Computed values

formula & space group & case & measured & functional & remark & volume per atom [Å³/atom] \\
\hline
cubic SrRuO3 & Pm-3m & - & SrRuO3 (Pnma): volume 12.08 Å³/atom (diffraction) & r2SCAN meta-GGA & - & 12.3 \\
HfNi2Si2 & I4/mmm & under uniaxial strain of +1.5% in the [100] direction & - & r2SCAN meta-GGA & - & 13.4 \\
Cd3HgS3Se & P4/mmm & - & - & DFT-LDA & - & 20.0 \\
TiTaCu5Pt & Pmm2 & - & - & GGA-PBEsol & - & 13.4 \\
Dy2RePt3Si4 & P-4m2 & - & - & MACE-MPA-0 (machine-learned potential) & - & 17.2 \\
BaCuSO & Pmmm & - & - & r²SCAN+D3(BJ)-ATM & - & 19.9 \\
ZnSnSb2 & I-42d & - & - & vdW-DF-C09 & - & 32.0 \\
WFeNi6 & P4/mmm & under an applied pressure of 5 GPa & - & GGA-PBEsol & - & 10.9 \\
Sn2SiSe3S & Cm & Cm atomic arrangement with 39% mixed pairs & - & r2SCAN meta-GGA & - & 30.5 \\
Pb3Hg2Zn3S8 & P3m1 & - & - & PET-OMat-S (machine-learned potential) & - & 27.0 \\
RuAg2O2F4 & C2/m & - & - & PET-OMat-S (machine-learned potential) & doubtful: it relaxed to a cell whose proportions differ from the given one's by over 8% & 18.6 \\
Cs2InH5 & P4/mmm & - & - & r2SCAN meta-GGA & - & 22.2 \\